We ran PBEsol on IrRhIn₂ (space group Fm3̄m) and found that its volume per atom is 16.4 Å3/atom.
We ran PBEsol on Co₃PdNi₃ (space group I4mm) and found that its a-axis lattice constant is 2.517 Å and its length of lattice vector c is 24.46 Å.
We ran HISS on the (010) facet of Ag₂MnCr₂S₆ (space group C2/m) (15.4 Å film) and found that its calculated band-gap energy is 1.10 eV.
When BaPd₄Ge₄ (space group I4/m) is calculated with PBEsol, the density of states within about 0.2 eV of the Fermi energy is 0.307 states/eV per atom.
When a magnesium substitutional on indium (MgIn) in Ti₄InSnC₂ (space group P6̄m2) (1 in 4) is calculated with r2SCAN, the energy of substitution is 0.72 eV.
When LuSbI₆ (space group C2) is calculated with MACE-MPA-0+D3(BJ) (machine-learned potential) (remark: without LO-TO splitting), the maximum zone-center phonon frequency (no LO-TO splitting) is 160 cm-1.
When IrNiCu₅ (space group Cm) is calculated with HSE06, the calculated band-gap energy is 0.00 eV.
We ran PET-OMat-S (machine-learned potential) on a neutral missing molybdenum atom (VMo) in Ta₃W₄Mo (space group R3) (32-atom cell, from the pure elements) and found that its ΔEf is 3.35 eV.
When the (100) surface of MgAgCu2 (space group I-4m2) (9.6 Å film) is calculated with r2SCAN, the surface formation energy is 1.25 J/m^2.
We ran N12 on a bromine substitutional on chlorine (BrCl) (next to 1 Co) in Cs₃CoCl₅ (space group I4/mcm) (1 in 20) and found that its calculated largest eigenvalue gap in the neighborhood of the Fermi level is 1.022 eV and its calculated E_LUMO − E_HOMO is 1.022 eV.
We ran HISS on a neutral missing molybdenum atom (Va_Mo) (site 1 of 2) in VMo₂TaS₈ (space group Pmm2) (24-atom cell) and found that its total magnetic moment per cell is 0.001 μ_B and its largest local spin magnetic moment μ_spin is 1.089 μ_B.
We ran MS0 on the (010) facet of Cu₂SiS₃ (space group Imm2) (10.8 Å film) (remark: doubtful: it includes the strain energy of another functional's geometry) and found that its surface formation energy is 0.23 J/m^2.
When Mo₂AsS₂ (space group P2₁/m) is calculated with r²SCAN+rVV10, the volume per atom is 17.0 Å3/atom.
We ran HSE06 on Ba₂BiNbO₆ (space group C2/m) and found that its calculated band-gap energy is 3.11 eV. Experiment gives Ba2BiNbO6 (double perovskite, R-3) a band gap of 2.8 eV (film, 300 K, UV-vis-NIR absorption).
When the (010) surface of Cu2ZnGeS2Se2 (space group Pmn21) (13.2 Å film) is calculated with HSE06, the calculated band-gap energy is 1.78 eV. Experimentally, Cu2ZnGeS2Se2 (alloy, I-4) has a band gap of 1.69 eV (film, external quantum efficiency edge).
When Nb₅Mo₄ (space group P3̄m1) is calculated with PBEsol, the lowest optical-branch frequency at the BZ center (negative for an imaginary mode) is 128.5 cm-1.
We ran HSE06 on the (001) facet of SrZnCl₄ (space group I4₁/a) (10.7 Å film) and found that its CBM depth below vacuum is 2.66 eV.
When Sr₂Ni₂SnSi₃ (space group Cm) is calculated with HSE06, the formation energy from the elements is -0.47 eV/atom.
We ran r²SCAN+D3(BJ)-ATM on a neutral missing barium atom (VBa) (site 1 of 2) in Ba₃ScTi₂O₉ (space group P3̄m1) (30-atom cell, from the pure elements) (remark: doubtful) and found that its ΔEf is 9.83 eV.
We ran HSE06 on Fe substituting for In (4-fold site) in In3S4 (space group I41/amd) (1 in 12) and found that its total magnetic moment per cell is 2.916 μ_B and its largest local spin magnetic moment μ_spin is 2.904 μ_B.
When the (010) facet of VHf₃NbC₅ (space group Imm2) (9.0 Å film) is calculated with r2SCAN, the density of states within about 0.2 eV of the Fermi energy is 0.204 states/eV per atom.
We ran r2SCAN on a mercury substitutional on indium (HgIn) in ZnInAlTe₄ (space group I4̄) (1 in 5) and found that its a-axis lattice constant is 6.190 Å, its length of lattice vector c is 11.96 Å, its ⟨d⟩ from the doped site to its 4 NNs is 2.832 Å and its per-atom volume change ΔV/V0 is -0.480 %.
When a silver substitutional on gold (AgAu) (next to 2 Au, 3 In and 4 Sb) in Au₄In₃Sb (space group Pmm2) (1 in 16) is calculated with r2SCAN, the density of states within about 0.4 eV of the Fermi energy is 0.322 states/eV per atom.
We ran HSE12s on the (010) facet of KAuSe (space group Cmcm) (12.2 Å film) and found that its CBM depth below vacuum is 2.23 eV.
When a neutral tantalum-on-niobium antisite (TaNb) in Ti₂Ta₅Nb (space group I4/mmm) (32-atom cell) is calculated with HSE06, the density of states within about 0.4 eV of the Fermi energy is 1.213 states/eV per atom.
When the (010) facet of MgHg₂Te₃ (space group Cc) (20.6 Å film) is calculated with HISS, the calculated minimum direct energy gap is 1.632 eV.
We ran WC on Cu₂TiF₆ (space group P3̄1m) (remark: doubtful: it includes the strain energy of another functional's geometry) and found that its formation energy from the elements is -2.28 eV/atom.
We ran r2SCAN on a titanium substitutional on niobium (TiNb) in KSrNb₂O₆F (space group Immm) (1 in 8) (remark: doubtful) and found that its total magnetic moment per cell is 0.333 μ_B and its largest local spin magnetic moment μ_spin is 0.039 μ_B.
When OsIn₃ (space group P4₂/mnm) is calculated with PBEsol, the volume per atom is 22.2 Å3/atom.
When tetragonal H₄NBr is calculated with r²SCAN0, the calculated band-gap energy is 6.70 eV.
When La4HfAs5 (space group I4) is calculated with r²SCAN+SOC, the density of states within about 0.2 eV of the Fermi energy is 0.234 states/eV per atom.
When Ru₃Al₂Ge (space group P2/m) is calculated with r²SCAN+rVV10, the density of states within about 0.4 eV of the Fermi energy is 0.549 states/eV per atom.